Cd4SSe2Te (R3m, #160) by AK13 => hole effective mass (harmonic mean over directions) 0.468 m_e
CoAsO4 (C2/m, #12) by PBE0 => calculated minimum direct band gap 5.137 eV
La2Cu6Ga (P-3m1, #164) by PET-MAD-S 1.6 (machine-learned potential) => single-crystal elastic constant C44 30.99 GPa, Poisson's ratio from the Hill-averaged bulk and shear moduli 0.397, polycrystalline longitudinal sound velocity 3.538 km/s, shear sound speed (polycrystalline) 1.461 km/s, Debye temperature from elastic wave velocities 191.2 K
Al5N2PAs2 (Imm2, #44) by PBEsol => formation energy per atom -0.6 eV/atom
Ni4CuAgIn6 (P2/m, #10) by vdW-DF2 => calculated band gap E_g 0.0 eV
TiHf2VO8 (C222, #21), -2% biaxial strain in the (100) plane by r²SCAN (remark: doubtful: the cells may be in different spin or electronic states, so their differences needn't come from the stated change) => calculated band gap E_g 0.0 eV
B1 magnesium selenide, at 2 GPa by HSE06 => calculated minimum direct band gap 3.812 eV; vs measured: MgSe (zincblende, F-43m) at ambient pressure: band gap = 4.0 eV
ScYAl2O6 (P-3m1, #164) by PBEsol => single-crystal elastic constant C13 151.6 GPa, single-crystal elastic constant C33 295.2 GPa, single-crystal elastic constant C44 133.4 GPa, Poisson's ratio from the Hill-averaged bulk and shear moduli 0.292, polycrystalline longitudinal sound velocity 8.651 km/s, shear sound speed (polycrystalline) 4.692 km/s
Mg2Ge5ZnO8 (P4mm, #99) by r²SCAN+rVV10 => median optical transition energy 5.609 eV
Mn (P63/mmc), at 5 GPa by r²SCAN => volumetric strain -1.565 %
zirconium triselenide (P21/m, #11) by LAK => absorption edge at α = 10 μm⁻¹ 1.891 eV, reflectivity at 589 nm 30.90 %, optical constant n at 589 nm 3.404, k (589 nm) 0.557, optical constant n at 193 nm 1.756, k (193 nm) 2.139
rock-salt gallium monophosphide (Fm-3m, #225) by PBEsol => DOS within ~0.2 eV of E_F 0.532 states/eV per atom, average Fermi velocity 8.348 10⁵ m/s
1T-titanium disulphide by LDA (VWN) => DOS within ~0.2 eV of E_F 0.192 states/eV per atom, average Fermi velocity 2.789 10⁵ m/s
FePdPtAu5 (Pmm2) by optB88-vdW (remark: not the ground state; doubtful: it includes the strain energy of another functional's geometry) => formation energy per atom 0.1 eV/atom
C2Cl4N3P (Cmcm), at 1.5 GPa by HSE06+D3 => longest P bond length in the first coordination shell 1.607 Å, volumetric strain -11.31 %
MoCl6 (P-31m, #162) by TASK => calculated band gap E_g 1.5 eV
NbSn3Se8 (P3m1, #156) by rev-vdW-DF2 (remark: doubtful: the average over energy may be far from the value at the Fermi level itself, and can even change the other way) => DOS within ~0.4 eV of E_F 0.270 states/eV per atom
WNi2 (I4/mmm, #139) by PET-OMat-S (machine-learned potential) => minimum optical phonon frequency ω_min at the Γ point (imaginary modes negative) 167.1 cm^-1
MnNbZn6 (P4/mmm, #123) by PBEsol => DOS within ~0.2 eV of E_F 0.380 states/eV per atom, spin polarization near the Fermi level -18.50 %, G_Hill 72.60 GPa, Hill Young's modulus E_H 182.9 GPa, single-crystal elastic constant C11 203.1 GPa, single-crystal elastic constant C12 72.67 GPa
Ni2Cu2Al3 (I4mm, #107) by r²SCAN => formation energy per atom -0.4 eV/atom
Sr2CuO2Cl2 (I4/mmm), +2% uniaxial strain along [110] by PBEsol => volume per atom 17 A^3/atom; vs measured: unstrained Sr2CuO2Cl2 (I4/mmm): volume = 17.63 Å³/atom (diffraction)
Sc4CSeS2 (Imma), Imma order with 62% unlike pairs by PBEsol => shear sound speed (polycrystalline) 4.228 km/s, Debye temperature from elastic wave velocities 545.6 K
Hf4SiC3 (P63/mmc, #194) by LDA (remark: doubtful) => DOS within ~0.4 eV of E_F 0.200 states/eV per atom
Nb2AlGa (Fdd2, #43) by r²SCAN => DOS within ~0.4 eV of E_F 0.332 states/eV per atom
NbFe2Co8 (C2/m, #12), +1.8% shear strain between [010] and [100] by HSE06 => DOS within ~0.4 eV of E_F 0.380 states/eV per atom, spin polarization near the Fermi level -35.42 %, maximum spin magnetic moment on a single atom 3.200 Bohr magnetons
cerium oxide fluoride (P4/nmm, #129) by vdW-DF2 => DOS within ~0.2 eV of E_F 1.530 states/eV per atom, spin polarization near the Fermi level 97.53 %, maximum spin magnetic moment on a single atom 0.956 Bohr magnetons
TiCu3Al2 (P63/mmc, #194) by r²SCAN => DOS within ~0.4 eV of E_F 0.439 states/eV per atom
Mg6Pd2AlGa (Pmm2, #25), -0.5% uniaxial strain along [010] by HSE06 => calculated band gap E_g 0.0 eV
NiVO4 (C2/m, #12) by r²SCAN => formation energy per atom -1.9 eV/atom
TiSiC2 (Pmc21) by r²SCAN => formation energy per atom -0.3 eV/atom
Pd4AuCuSn2 (Pmmm, #47), -1.5% biaxial strain in the (001) plane by PBEsol => DOS within ~0.2 eV of E_F 0.559 states/eV per atom, strain energy 3.779 meV per atom, average in-plane normal stress (+ tensile, − compressive) -2.693 GPa
ScLaSe3 (P21/m, #11) by HSE06 => formation energy per atom -2.1 eV/atom